DFT results

HSE06 hybrid DFT run on orthorhombic SnSe [No. 62] finished: theoretical band gap = 1.11 eV; vs lab value: band gap = 0.9 eV (orthorhombic GeS type)
DFT-LDA run on Hf5Te4 [I4/m], Mo substituting for Hf (12-fold site), 20% Mo finished: DOS near E_F (about ±0.4 eV) = 0.529 states/eV per atom
DFT (PBEsol) run on Y4PdS2 [No. 63], neutral C_i center, periodic cell with 28 atoms (remark: doubtful: it relaxed to a cell whose proportions differ from the given one's by over 8%) finished: DOS near E_F (about ±0.4 eV) = 0.624 states/eV per atom
rVV10 run on ZrSn2S4Se2 [No. 12], 2D sheet, 1-layer slab finished: electron effective mass = 0.62 m_e
AM05 run on PbCd3S4 [No. 6], As_S center (next to 3 Cd), site fraction 1/16 finished: M_tot per cell = 0.999 μB, largest single-site spin moment (m_max) = 0.176 μB
PET-MAD-S 1.6 (machine-learned potential) run on LiBaInCl6 [No. 149] finished: shear modulus (VRH average) = 11.26 GPa, Hill-averaged Young's modulus = 29.76 GPa, C11 = 45.09 GPa, C12 = 21.45 GPa, C13 = 20.83 GPa, C33 = 35.57 GPa
r2SCAN+rVV10 run on MnFe4Ni5 [No. 83] (remark: doubtful: it includes the strain energy of another functional's geometry) finished: E_f = -0.12 eV per atom
r2SCAN meta-GGA run on Rb2SrZn2Se2S2 [Cm] finished: ⟨d_NN⟩ for S = 2.354 angstrom, ⟨d_NN⟩ for Se = 2.460 angstrom